YLaTe6 [#38] was studied in PBE+D3(BJ), where its longest La bond length in the first coordination shell equals 3.373 Å. V2Nb2Ba5O15 [#164] was studied in PBE+U, where its formation energy from the elements equals -3.10 eV atom⁻¹. Within r2SCAN+rVV10, ordered W0.25Mo0.75Te2 [#44] is found to have a calculated bandgap energy of 0.89 eV. MgZnO2 [R-3m] was studied in PBEsol+D3(BJ), where its calculated minimum direct band gap equals 3.137 eV. As measured, MgZnO2 (alloy, P63mc) has a band gap of 4.5 eV (film).